NaPt8 [C2/m]
functional: a learned potential, on a structure that the potential relaxed and DFT didn't
MLIP-relaxed volume (no DFT relaxation): 14.97 Å³/atom
energy of formation ΔE_f from a machine-learned interatomic potential at the geometry optimized with that potential rather than DFT: -0.039 eV per atom
machine-learned force field energy above the hull of competing phases (MLFF-optimised geometry, not optimised by DFT): 44 meV/atom

pyrite-type PtBi2 [Pa-3], (110) surface
functional: r2SCAN+rVV10
surface energy: 0.9 J/m²

NaHoSe2 [R-3m, #166]
functional: DD-r2SCANH
remark: 4f levels left out
theoretical energy band gap: 3.2 eV

ordered ScTe0.5S0.5 [R3m, #160], (01-18) slab
functional: r2SCAN+rVV10
surface energy: 1.0 J/m²

Sc3MgNi4 [R-3m], (11-20) surface
functional: the study of adsorption in BEEF-vdW (on RPBE's structures)
Bayesian error estimate for the OH adsorption energy (BEEF-vdW): 0.24 eV
BEEF-vdW ensemble uncertainty in the Cl adsorption energy: 0.20 eV
BEEF-vdW ensemble uncertainty in the adsorption energy difference between Cl and OH: 0.11 eV

Ti2Sb3S4 [P-1, #2]
functional: r2SCAN+D4
theoretical energy band gap: 0.0 eV

V3Si2O8 [Cmce, #64]
functional: HSE
theoretical smallest valence-to-conduction band separation at the same k-point: 1.88 eV
mass density: 4.28 g cm⁻³
energy relative to competing phases: 50 meV/atom

Be7O6S [P63, #173]
functional: r2SCAN+rVV10
E_f: -2.6 eV per atom

CrAsO4 [Imma]
functional: HSE
theoretical energy band gap: 4.5 eV

Cu5AuGe5BO18 [P1, #1]
functional: r2SCAN+U
V/N: 16 Å³/atom

Ag3CrGe12Te16 [R3m, #160]
functional: r²SCAN
mass density: 6.34 g cm⁻³
energy relative to competing phases: 52 meV/atom
cohesive energy (E_coh): 3.03 eV per atom
density of states at the Fermi energy: 0.25 per eV per atom

Cs8BaTi2O9 [P-1, #2]
functional: HSE
theoretical energy band gap: 2.9 eV

PdAs3 [Im-3]
functional: r²SCAN
G: 39 GPa
modulus of elasticity: 103 GPa

KNb2O5 [Pnma, #62]
functional: r²SCAN
theoretical smallest valence-to-conduction band separation at the same k-point: 0.40 eV

Li4WO5 [P-1, #2]
functional: HSE
theoretical smallest valence-to-conduction band separation at the same k-point: 5.11 eV
theoretical E_gap with SO coupling: 5.02 eV
experiment: band gap = 4.12 eV (powder, UV-Vis diffuse reflectance)

RhTe [P63/mmc, #194], (20-21) slab
functional: r²SCAN
work function: 4.8 eV